According to DFT-LDA, the (001) surface of MgSnSi₂O₆ (C2/c) (10.3 Å thick) has a VBM depth below vacuum of 5.92 eV.
At the DD-r2SCANH level, Mg2CdO3 (P2/m) shows a calculated energy gap of 4.21 eV.
At the HSE level, a (10-10) slab of Zr₂NiZn₃ (≈9-Å-thick layer with the outermost Zn substituted by Ag, indices in the ordered crystal's lattice basis) shows a total magnetic moment per atom of 0.38 μ_B/atom.
At the optB88-vdW level, Sc₆As₅Se (C2/m) shows a density of states within about 0.4 eV of the Fermi energy of 0.232 states/eV per atom.
According to r²SCAN, the neutral V(As) defect in Co₃AsO₈ (R-3m) (48-atom host supercell) has a density of states within about 0.4 eV of the Fermi energy of 0.321 states/eV per atom, a near-EF spin polarization of -88.70 %, a total spin magnetic moment of the cell of 13 μB and a maximum spin magnetic moment on a single atom of 0.689 μB.
According to HSEsol, a neutral Ge-on-Sn antisite (site 1 of 3) in Ba2Au3Sn4Ge (P-4m2) (30-atom cell) has a density of states within about 0.4 eV of the Fermi energy of 0.329 states/eV per atom.
According to GGA-PBEsol, Nb₅Co (P4/mmm) has a volume of 16.2 Å3/atom.
At the GGA-PBEsol level, a (110) slab of LaPt (approx. thickness 13 Å, Gd instead of the outermost La) shows a work function Φ of 3.63 eV.
According to HSE, Pb substituting for In (next to 4 P) in AgIn3P2Se2 (P-4m2) (1 in 12) (remark: doubtful: it includes the strain energy of another functional's geometry) has a ΔE_sub of 1.78 eV.
At the r2SCAN+rVV10 level, Mn substituting for Fe in Fe3Ga (Pm-3n) (1 in 24) shows a ΔE_sub of 0.16 eV.
At the WC level, the (110) surface of ZrCu2Zn (Fm-3m) (6.5 Å film) shows a density of states within about 0.2 eV of the Fermi energy of 0.730 states/eV per atom.
At the r²SCAN level, the (11-20) surface of Ta₃WC₃ (R3m) (6.1 Å thick) shows a ⟨dNN⟩ of 2.078 angstrom, a vertical distance between the film's topmost and bottommost nuclei of 4.656 angstrom and a shortest interatomic contact of 2.020 angstrom.
At the HSE12 level, Hf₅N₄ (I4/m) shows a density of states within about 0.2 eV of the Fermi energy of 0.332 states/eV per atom.
According to GGA-PBEsol, a neutral Ca interstitial in Ca6MgGa (I4/mmm) (32-atom cell) (remark: doubtful: a label or description may not fit the structure that was computed) has a density of states within about 0.4 eV of the Fermi energy of 0.969 states/eV per atom.
According to MACE-MPA-0+D3(BJ) (machine-learned potential), the (110) surface of CuBi₃O₆ (P2/m) (9.5 Å thick) has an E_surf of 0.63 J/m².
According to GGA-PBEsol, the Se(P) defect (site 1 of 2) in SrP (P-62m) (substituted fraction x = 1/18) has a ΔE_sub of -0.48 eV.
According to PET-OMat-S (machine-learned potential), the neutral V(Al) defect (site 3 of 3) in Ti₂AgAl₃ (Amm2) (supercell size: 36 atoms, reference: pure elements) has a defect formation enthalpy ΔHf of 2.53 eV.
According to r²SCAN, CdHgS₂ (P-4m2) has an enthalpy of formation of -0.52 eV/atom.
According to HSE, the (110) surface of Hf₂NiAg₃ (P4mm) (4.8 Å thick) has a work function Φ of 4.25 eV.
At the HSE level, the S(Br) defect in a sheet of RhTeBr (substituted fraction x = 1/12) shows a ΔE_sub of 1.20 eV.
At the BEEF-vdW level, a (110) slab of Mg₈La (~14 Å thick ({100} of the parent cubic lattice), outermost Mg replaced by In) shows a density of states within about 0.2 eV of the Fermi energy of 0.617 states/eV per atom.
According to DFT-LDA, the (11-20) surface of nickel monoaluminide (P3m1) (4.1 Å thick) has a work function Φ of 4.44 eV. In experiments on NiAl (CsCl structure (B2), Pm-3m), the work function is 4.81 eV ((110) face, photoemission low-energy cutoff).
At the HSE level, the (001) surface of TaNb₄ (I4/m) (4.9 Å thick) shows a density of states within about 0.2 eV of the Fermi energy of 0.739 states/eV per atom.
According to r²SCAN, the neutral V(La) defect in La₂CoPdC (P4/mmm) (30-atom host supercell) has an avg. 1NN radial relaxation around the defect (+ outward, − inward) of 0.013 angstrom and a maximum host-atom displacement of 1.049 angstrom.
At the r2SCAN+D3(BJ) level, the (100) surface of MgAg₂SiS₄ (I-42m) (13.7 Å thick) shows an E_surf of 1.00 J/m².
At the rVV10 level, α-dibismuth triselenide shows a unit-cell edge length a of 4.231 angstrom and a lattice parameter c of 29.13 angstrom. Measurements on it find a = 4.14, c = 28.6 Å (Sb2Te3 type).
At the r²SCAN level, TiFe₂Rh (F-43m) (remark: doubtful) shows a density of states within about 0.2 eV of the Fermi energy of 0.385 states/eV per atom, an avg. Fermi velocity vF of 3.304 10⁵ m/s, a near-EF spin polarization of 14.44 % and a maximum spin magnetic moment on a single atom of 3.079 μB.
At the GGA-PBEsol level, the (11-20) surface of Hf₂TiSiC₄ (P3m1) (8.5 Å thick) shows a conduction band minimum below the vacuum level of 2.91 eV.
At the HSE level, the neutral V(Si) defect (6-fold site) in Ni₃Si₄ (P-1) (supercell size: 35 atoms, chemical potential limit: Ni-rich) (remark: doubtful: it includes the strain energy of another functional's geometry) shows a defect formation enthalpy ΔHf of 1.75 eV.
According to GGA-PBEsol, a nanosheet of germanium monophosphide has a conduction band minimum below the vacuum level of 4.42 eV.
According to HSE, the neutral Cᵢ defect in GeSi₇C₂ (R3m) (30-atom host supercell) has a density of states within about 0.4 eV of the Fermi energy of 0.058 states/eV per atom.
At the MS0 level, the (10-10) surface of MgY₂S₃ (P-3m1) (9.8 Å thick) shows a calculated energy gap of 0.00 eV.